## B2 TiOs (space group Pm-3m), on the lattice of TiMo
DFT (PBEsol) results
density of states within about 0.2 eV of the Fermi level: 0.219 states/eV per atom
Drude plasma energy (mean over directions): 4.163 eV
resistivity times mean free path, ρλ (mean over directions): 21.26 10⁻¹⁶ Ω m²

## hcp lithium
DFT (PBEsol) results
density of states within about 0.2 eV of the Fermi level: 0.489 states/eV per atom
mean Fermi velocity: 7.631 10⁵ m/s
Drude plasma energy (mean over directions): 6.498 eV
Drude plasma energy (in the basal plane): 6.406 eV
Drude plasma energy (along c): 6.680 eV
resistivity times mean free path, ρλ (mean over directions): 9.679 10⁻¹⁶ Ω m²
expt.: Li (Im-3m): plasma energy = 6.4 eV (by fitting optical data), plasma energy = 6.4 eV (Drude fit to optical data)

## CaZn2Sb2 (space group P-3m1)
DFT-LDA results
density of states within about 0.2 eV of the Fermi level: 0.045 states/eV per atom

## SiTiC (space group Cmmm)
DFT (PBEsol) results
density of states within about 0.2 eV of the Fermi level: 0.527 states/eV per atom
shear modulus (Hill average): 38.72 GPa
Young's modulus (Hill average): 108.4 GPa
Drude plasma energy (mean over directions): 5.121 eV
resistivity times mean free path, ρλ (mean over directions): 9.116 10⁻¹⁶ Ω m²
Poisson's ratio (Hill average): 0.400